Simulation summary

Task: estimate the MACE-MPA-0 (machine-learned potential) result for Zr3HfSi4O4 [No. 107].
Answer: elastic constant C44 93.91 GPa, Voigt-Reuss-Hill Poisson ratio ν_VRH 0.276, longitudinal wave speed cL in a polycrystal 6.971 km/s, polycrystalline transverse sound velocity 3.875 km/s and elastic Debye temperature θD 542.3 K

Task: estimate the PBEsol result for Sn2CdMgPbS5 [No. 42] (ordered I4mm structure with 0% unlike-atom pairs) (remark: doubtful: it includes the strain energy of another functional's geometry).
Answer: energy difference ΔE with respect to the I4mm arrangement having 40% dissimilar-atom pairs 4.799 meV atom⁻¹

Q: What does LDA give for ZnCdS2 [No. 186] (-1% isotropic strain within the (10-10) plane)?
A: The direction-averaged hole mass mh (harmonic mean) is 0.397 m₀, the strain energy per atom is 1.466 meV atom⁻¹ and the avg. in-plane stress (+ = tension) is -1.099 GPa.

Q: What does PBE give for Ga2NAs [P-4m2] (+0.75% shear strain between [001] and [110])?
A: The strain energy per atom is 0.195 meV atom⁻¹ and the shear stress is 0.493 GPa.

Q: What does PBE+D3(BJ) give for Pt2SSe3 [Cm] (+1.6% biaxial strain in the (100) plane, other dimensions held) (remark: doubtful)?
A: The near-Fermi-level density of states (DOS, window half-width ≈ 0.2 eV) is 0.205 states/eV per atom.

Task: estimate the AM05 result for TiZr6Te2 [No. 189].
Answer: near-Fermi-level density of states (DOS, window half-width ≈ 0.2 eV) 0.805 states/eV per atom

Task: estimate the rev-vdW-DF2 result for Sr2N (strontium subnitride) [No. 166] (remark: doubtful: it includes the strain energy of another functional's geometry).
Answer: formation energy per atom -0.69 eV per atom

Q: What does PBEsol give for GaCuLa4O8 [No. 12] (remark: doubtful)?
A: The average electron effective mass is 1.26 m₀.

Q: What does PBE give for a sheet of HfNbS4?
A: The work function Φ is 5.42 eV.

Q: What does r2SCAN give for CdPb3S4 [No. 47] (+2% isotropic strain within the (001) plane)?
A: The strain energy per atom is 6.381 meV atom⁻¹ and the avg. in-plane stress (+ = tension) is 2.071 GPa.

Task: estimate the vdW-DF-cx result for Ge6SSe2Te3 [No. 12].
Answer: mean atomic volume 24.4 Å^3/atom

Q: What does PBE give for antifluorite Na2S [Fm-3m]?
A: The mass per unit volume is 1.829 g cm⁻³, the mean distance to the closest neighbouring atom is 2.845 angstrom, the a-axis length is 6.569 angstrom and the Na-site bond length averaged over the 4 nearest neighbours is 2.845 angstrom.
In the lab, Na2S (Fm-3m) shows a density of 1.856 g/cm³ (cubic, 287 K) and a = 6.526 Å (antifluorite).

Q: What does BLYP give for an atomically thin sheet of W2SSe3?
A: The work function Φ is 4.95 eV.

Task: estimate the MACE-MPA-0 (machine-learned potential) result for SnHgSe2 [No. 166].
Answer: minimum optical phonon frequency ω_min at the Γ point (imaginary modes negative) 48.64 1/cm

Q: What does PBE give for ScFeO3 [R-3] (remark: doubtful)?
A: The direction-averaged hole mass mh (harmonic mean) is 6.560 m₀.

Task: estimate the PBEsol result for SnGeSi [No. 156].
Answer: formation energy per atom 0.10 eV per atom

Q: What does PBE give for LaMnAsBi [No. 139]?
A: The net magnetic moment μ is 0.00 μB per atom.

Q: What does PBE give for β-quartz germanium dioxide [No. 180] (remark: without LO-TO splitting)?
A: The highest Γ-point phonon frequency is 938 1/cm.
Measurements on GeO2 (rutile-type, P42/mnm) find a highest zone-centre phonon of 873 cm⁻¹ (300 K, micro-Raman spectroscopy).

Q: What does PBE+U give for MnNi3K2F12 [No. 166]?
A: The net magnetic moment μ is 0.50 μB per atom.

Q: What does PBEsol give for rock salt lead selenide (-1% isotropic strain within the (001) plane) (remark: without LO-TO splitting)?
A: The highest Γ-point phonon frequency is 76 1/cm.
Measurements on unstrained PbSe (Fm-3m) find a zone-centre TO phonon of 44 cm⁻¹ (300 K).

Q: What does r2SCAN give for TiZr2Hf3N6 [No. 12] ([001] axis strained uniaxially by +2.4%)?
A: The maximum first-shell Hf–neighbour separation r_max is 2.316 angstrom and the strain averaged over the two transverse directions is -0.609 %.

Task: estimate the PBE result for MoW2O9 [No. 65] ([001] axis strained uniaxially by +0.8%).
Answer: mean atomic volume 15.4 Å^3/atom

Task: estimate the LDA+U result for HfGe2SiO8 [No. 12].
Answer: theoretical VBM–CBM gap 2.41 eV

Q: What does PBEsol give for Mo2W3N5 [No. 38] ((100) plane strained biaxially by +1.6%, remaining dimensions unchanged)?
A: The mean distance to the closest neighbouring atom is 2.182 angstrom, the minimum first-shell distance around N is 2.164 angstrom and the maximum first-shell N–neighbour separation r_max is 2.238 angstrom.

Task: estimate the LDA result for AlGaInSb3 [No. 44].
Answer: mean atomic volume 30.3 Å^3/atom

Q: What does vdW-DF give for CoFe2Mn2 [No. 8] (remark: doubtful)?
A: The net magnetic moment μ is 0.34 μB per atom.

Task: estimate the PBEsol result for Zr4CBi4 [No. 139].
Answer: mass per unit volume 7.109 g cm⁻³, mean distance to the closest neighbouring atom 2.681 angstrom, a-axis length 4.576 angstrom, unit-cell edge length c 27.06 angstrom and average distance from the Bi site to its first coordination shell 2.997 angstrom

Q: What does LDA give for W2Ge3C5 [I-4m2]?
A: The formation energy per atom is 0.60 eV per atom.

Q: What does HSE06@PBE give for CdBeSi2P4 [No. 82] (under 4 GPa)?
A: The theoretical lowest direct band-gap energy E_dir is 2.008 eV.

Task: estimate the LDA result for 1T-nickel ditelluride [No. 164] ((10-10) plane strained biaxially by +1.5%, remaining dimensions unchanged).
Answer: minimum optical phonon frequency ω_min at the Γ point (imaginary modes negative) 83.23 1/cm

Q: What does MACE-MPA-0 (machine-learned potential) give for Pd2BaP2 [No. 123]?
A: The mean atomic volume is 21.2 Å^3/atom.

Q: What does MACE-MPA-0 (machine-learned potential) give for VNb4C2N3 [No. 187] (remark: without LO-TO splitting)?
A: The highest Γ-point phonon frequency is 598 1/cm.